Be2MnO3 [Imm2] was studied in r²SCAN, where its maximum local magnetic moment equals 3.81 μ_B, its net magnetization equals 0.00 T and its energy of the lowest non-ferromagnetic order relative to the ferromagnetic state equals -246 meV per magnetic atom. Within AFQMC on cohesion (against r2SCAN), SrAlGeH [P3m1] is found to have an AFQMC correction to the cohesive energy of -0.03 eV atom⁻¹. 2H-YCuO2 [P6_3/mmc] was studied in HSE06, where its computed Eg equals 4.0 eV. Experimentally, YCuO2 (phase not stated) has an optical gap of 3.5 eV. Within PBE, C49 TiSi2 [Cmcm] is found to have a volume per atom of 14 Å3/atom. Measurements on TiSi2 (Fddd) find a volume of 14.14 Å³/atom (diffraction). Within PBE, Sc3Co5Sb3 [Imm2] is found to have a maximum local magnetic moment of 1.00 μ_B, a net magnetization of 0.20 T, a magnitude of the spin polarization at the Fermi level of 87 % and an energy of the lowest non-ferromagnetic order relative to the ferromagnetic state of 22 meV per magnetic atom. LiNi3H4 [Pm-3m] was studied in r²SCAN, where its density equals 6.29 g/cm3, its decomposition energy ΔEd (compound minus competing phases) equals 44 meV atom⁻¹, its cohesive energy per atom equals 3.25 eV atom⁻¹ and its N(EF) equals 0.37 per eV per atom. α-quartz-type ferric phosphate [P3_121] was studied in r²SCAN, where its density equals 3.01 g/cm3, its decomposition energy ΔEd (compound minus competing phases) equals 10 meV atom⁻¹ and its cohesive energy per atom equals 5.34 eV atom⁻¹. Measurements on it find a density of 3.05 g/cm³ (α, 298 K, average of five determinations, crystal structure). Within r²SCAN, KPdPtZn3 [P-6m2] is found to have a volume per atom of 19 Å3/atom. Within r²SCAN, Al3BO6 [P-1] is found to have a computed Eg of 6.8 eV. LuB3O6 [R3] was studied in r²SCAN, where its net spin moment equals 0.0 Bohr magnetons per atom. Within r²SCAN, TaCoRhAl [F-43m] is found to have a maximum local magnetic moment of 1.63 μ_B, a net magnetization of 0.41 T, a magnitude of the spin polarization at the Fermi level of 100 % and an energy of the lowest non-ferromagnetic order relative to the ferromagnetic state of 16 meV per magnetic atom. ZnMnCl4 [P2/m] was studied in r2SCAN+U+rVV10, where its net spin moment equals 0.0 Bohr magnetons per atom. Within r2SCAN+rVV10, ThP2S6 [P4_2/m] is found to have a net spin moment of 0.0 Bohr magnetons per atom. lead(II) iodide [P-62c] was studied in PBE, where its formation energy per atom equals -0.6 eV atom⁻¹. In the lab, PbI2 (P-3m1) shows a formation enthalpy of -41.8 kcal/mol, or -0.604 eV/atom (298 K). Within r2SCAN+rVV10 with independent particles and HSE06's gap, vacancy-ordered double perovskite rubidium hexabromoplatinate (gap: HSE06, wavelength: 589, thickness: 500) is found to have a variation of the optical absorption onset with polarisation of 0.00 eV, a linear absorption coefficient at a wavelength of 589 nm of 0.00 per μm, a maximum theoretical power conversion efficiency (PCE) of a solar absorber layer 500 nm thick of 7.5 % and a high-frequency dielectric constant ε∞ in the independent-particle approximation of 4.45. Within r²SCAN, K3Ag(CN)3 [P-1] is found to have a density of 1.88 g/cm3 and a cohesive energy per atom of 4.44 eV atom⁻¹. Within HSE06, Na7NbSiSe8 [P1] is found to have a formation energy per atom of -1.1 eV atom⁻¹. Within r2SCAN+U, Na5Co3Mn2O10 [C2/m] is found to have a volume per atom of 10 Å3/atom. Lu5YO9 [Cm] was studied in r²SCAN, where its net spin moment equals 0.0 Bohr magnetons per atom. Within r2SCAN+U+V, Ba5Mn2Te2F10 [R-3m] (element: Mn) is found to have an average U value from linear response theory with r²SCAN of 4.35 eV and a r2SCAN linear-response inter-site V averaged over the ligands of 0.14 eV. TlLu6Sc5O18 [Pc] was studied in HSE06, where its volume per atom equals 12 Å3/atom. Mn5Co8Al3 [C2/m] was studied in r²SCAN (remark: the magnetic order is undecided), where its maximum local magnetic moment equals 3.23 μ_B, its net magnetization equals 0.00 T, its magnitude of the spin polarization at the Fermi level equals 0.0 % and its energy of the lowest non-ferromagnetic order relative to the ferromagnetic state equals -2 meV per magnetic atom. LuPa2Sc2Pt5 [Cmcm] was studied in r²SCAN, where its net spin moment equals 0.0 Bohr magnetons per atom. Within r²SCAN, K2BiTaO6 [Cmmm] is found to have a net spin moment of 0.0 Bohr magnetons per atom. Within r²SCAN, Y2AlSi2 [Immm] is found to have a formation energy per atom of -0.8 eV atom⁻¹. BeGa2SiP4 [I-42m] was studied in r2SCAN+rVV10, where its volume per atom equals 18 Å3/atom. Mg2(SO4)(TeO3) [P1] was studied in r²SCAN, where its net spin moment equals 0.0 Bohr magnetons per atom. Within r²SCAN, cubic MoC [Fm-3m] is found to have a net spin moment of 0.0 Bohr magnetons per atom. ScCdIn2 [P4/mmm] was studied in r²SCAN, where its density equals 7.32 g/cm3, its cohesive energy per atom equals 2.87 eV atom⁻¹ and its N(EF) equals 0.33 per eV per atom. Zr3FeCo4 [Im-3m] was studied in r²SCAN, where its maximum local magnetic moment equals 3.35 μ_B, its net magnetization equals 0.75 T, its magnitude of the spin polarization at the Fermi level equals 50 % and its energy of the lowest non-ferromagnetic order relative to the ferromagnetic state equals 103 meV per magnetic atom. Within r²SCAN, NaLu2CuS4 [C2/m] is found to have a formation energy per atom of -1.8 eV atom⁻¹. Within r²SCAN, lithium niobate [I4mm] is found to have a formation energy per atom of -2.7 eV atom⁻¹. When LiNbO3 (hexagonal, R3c) is measured, the formation enthalpy is -1365.2 kJ/mol (298 K).